When HfNb2 in Cmcm (on the lattice of TiNb2) is calculated with PET-MAD-S 1.6 (machine-learned potential), the minimum optical phonon frequency ω_min at the Γ point (imaginary modes negative) is 68.60 cm^-1.
We ran ωB97X on BaSe3 in P-421m, no. 113 (under 1.5 GPa pressure) and found that its calculated minimum direct energy gap is 6.734 eV. Measurements on BaSe3 (P-421m) at ambient pressure find a smallest direct gap of 1.7 eV (powder, optical absorption edge).